{"formula": "AlFe3N4", "sg": "R3m, no. 160", "case": "+2.4% (0001) biaxial strain", "xc": "DFT (PBEsol)", "out-of-plane strain normal to (0001) [%]": -2.313}
{"formula": "Pt2PdMg4", "sg": "R-3m, no. 166", "xc": "r2SCAN meta-GGA", "density [g/cm^3]": 8.065, "mean NN distance [angstrom]": 2.676, "cell parameter a [angstrom]": 4.452, "unit-cell parameter c [angstrom]": 21.37, "average distance from the Pt site to its 11 nearest neighbors [angstrom]": 2.813}
{"formula": "Pt5Ni4Ti", "sg": "P4/mmm, no. 123", "xc": "EAM (force field)", "incompressibility [GPa]": 201}
{"formula": "Pb8S5Se3", "sg": "Cm, no. 8", "case": "Cm-type order, 42% pairs of dissimilar atoms", "xc": "DFT (PBEsol)", "heat of formation [eV/atom]": -0.5}
{"formula": "GaAgO2", "sg": "Pna2_1, no. 33", "case": "+5.4% [001]/[010] shear strain", "xc": "HSEsol", "calculated band gap E_g [eV]": 1.7, "lab value": "unstrained GaAgO2 (β, Pna21): band gap 2.1 eV"}
{"formula": "Al2TaC2", "sg": "Immm", "xc": "HISS", "electronic DOS in a window of about ±0.2 eV centered on the Fermi energy [states/eV per atom]": 0.216, "G_Hill [GPa]": 108.3, "aggregate Young's modulus Y (VRH) [GPa]": 277.0, "ν (Hill average)": 0.278, "longitudinal sound speed in the polycrystalline material [km/s]": 6.925, "polycrystalline transverse sound velocity [km/s]": 3.839}
{"formula": "AgCuZnSiS4", "sg": "I-4", "xc": "PET-OMAD-S+D3(BJ) (machine-learned potential)", "stiffness matrix element C44 [GPa]": 36.75, "ν (Hill average)": 0.362, "longitudinal sound speed in the polycrystalline material [km/s]": 5.271, "polycrystalline transverse sound velocity [km/s]": 2.453, "Debye temperature derived from elastic moduli [K]": 312.3}
{"formula": "Cu3Ag5", "sg": "I4mm, no. 107", "case": "uniaxial strain ε = -3% along [100]", "xc": "DFT (PBEsol)", "electronic DOS in a window of about ±0.2 eV centered on the Fermi energy [states/eV per atom]": 0.255, "E_strain [meV/atom]": 3.171, "axial stress under uniaxial loading (tensile positive) [GPa]": -2.162}
{"formula": "PdCu", "sg": "R-3m", "case": "at 9 GPa", "xc": "MEAM (force field)", "atomic volume [Å³ per atom]": 12, "lab value": "PdCu (Pm-3m) at ambient pressure: volume 13.34 Å³/atom (diffraction)"}
{"formula": "Li2C2N2TeSe", "sg": "P3m1, no. 156", "xc": "MACE-MPA-0 (machine-learned potential)", "G_Hill [GPa]": 6.17, "aggregate Young's modulus Y (VRH) [GPa]": 16.70, "stiffness matrix element C11 [GPa]": 25.83, "stiffness matrix element C12 [GPa]": 15.22, "stiffness matrix element C13 [GPa]": 11.86, "stiffness matrix element C33 [GPa]": 42.71}
{"formula": "C10H24N2NiO6", "sg": "C2", "case": "at 3 GPa", "xc": "HISS", "net spin moment [μB per atom]": 0.0}
{"formula": "Ni3Ti", "sg": "Fm-3m, no. 225", "xc": "DFT-LDA", "remark": "without LO-TO splitting", "highest phonon wavenumber at q = 0 (without LO–TO splitting) [cm^-1]": 255}
{"formula": "Sr2Mg5Si3", "sg": "P4mm", "xc": "BEEF-vdW", "heat of formation [eV/atom]": -0.3}
{"formula": "Pt5Lu", "sg": "P6/mmm, no. 191", "xc": "vdW-DF-cx", "atomic volume [Å³ per atom]": 18}
{"formula": "Ga2CuIr2FeTi2", "sg": "I222, no. 23", "xc": "DFT (PBEsol)", "heat of formation [eV/atom]": -0.6}
{"formula": "VBiBa2N4", "sg": "P4mm, no. 99", "xc": "r2SCAN meta-GGA", "atomic volume [Å³ per atom]": 18}
{"formula": "SnCu2Te3", "sg": "Imm2, no. 44", "xc": "r2SCAN meta-GGA", "atomic volume [Å³ per atom]": 29}
{"formula": "Mn3Co4Al", "sg": "Cmmm", "case": "+1.5% biaxial strain in the (001) plane", "xc": "GAM", "net spin moment [μB per atom]": 1.7}
{"formula": "Sn6InCu", "sg": "R-3, no. 148", "xc": "optB88-vdW", "electronic DOS in a window of about ±0.2 eV centered on the Fermi energy [states/eV per atom]": 0.496}
{"formula": "Zn12Mn", "sg": "Im-3, no. 204", "xc": "DFT (PBEsol)", "incompressibility [GPa]": 88}
{"formula": "BeP2", "sg": "P2_1/c, no. 14", "case": "external pressure of 10 GPa", "xc": "r2SCAN meta-GGA", "hole effective mass (harmonic mean over directions) [m_0]": 0.389}
{"formula": "Al4Rh2Mn", "sg": "R-3m, no. 166", "xc": "PET-OMat-S (machine-learned potential)", "incompressibility [GPa]": 140}
{"formula": "VTiAs", "sg": "P-62m, no. 189", "case": "in the unit cell of TiCrAs", "xc": "DFT (PBEsol)", "calculated band gap E_g [eV]": 0.0}
{"formula": "Pd2Ir", "sg": "I4/mmm, no. 139", "case": "in the unit cell of CoPd2", "xc": "r2SCAN meta-GGA", "electronic DOS in a window of about ±0.2 eV centered on the Fermi energy [states/eV per atom]": 1.508, "Fermi-surface average of v_F [10⁵ m/s]": 3.698, "G_Hill [GPa]": 117.3, "aggregate Young's modulus Y (VRH) [GPa]": 314.5, "stiffness matrix element C11 [GPa]": 490.1, "stiffness matrix element C12 [GPa]": 226.1}
{"formula": "HgMn2S2Te", "sg": "I-4m2, no. 119", "xc": "r2SCAN meta-GGA", "remark": "not the ground state", "net spin moment [μB per atom]": 1.7}
{"formula": "Pt2Ti5Ta", "sg": "P-4m2, no. 115", "xc": "DFT (PBEsol)", "density [g/cm^3]": 10.72, "mean NN distance [angstrom]": 2.571, "cell parameter a [angstrom]": 4.994, "unit-cell parameter c [angstrom]": 5.032, "average distance from the Pt site to its 12 nearest neighbors [angstrom]": 2.799}
{"formula": "Ti3S4SeTe", "sg": "P3m1", "case": "at 4 GPa", "xc": "r2SCAN+D3(BJ)", "atomic volume [Å³ per atom]": 19}
{"formula": "Bi4Sc2Ba3", "sg": "C2/m, no. 12", "case": "(100) plane strained biaxially by +1.5%, remaining dimensions unchanged", "xc": "DFT (PBEsol)", "remark": "doubtful: the gap is so narrow that the bands may be inverted", "hole effective mass (harmonic mean over directions) [m_0]": 0.386}
{"formula": "bcc Ti", "xc": "DFT (PBEsol)", "atomic volume [Å³ per atom]": 17, "lab value": "volume 17.68 Å³/atom (298 K, diffraction)"}
{"formula": "Ca2Cs4Cl4IBr3", "sg": "Amm2, no. 38", "case": "uniaxial strain ε = -0.5% along [010]", "xc": "HSE06 hybrid DFT", "calculated band gap E_g [eV]": 5.5}
{"formula": "NaMnSi2O6", "sg": "C2/c", "case": "spins alternating (001) planes", "xc": "HSE06 hybrid DFT", "net spin moment [μB per atom]": 0.0}
{"formula": "VRb2Br5", "sg": "I4mm, no. 107", "case": "uniaxial strain ε = -0.8% along [001]", "xc": "r2SCAN meta-GGA", "atomic volume [Å³ per atom]": 37}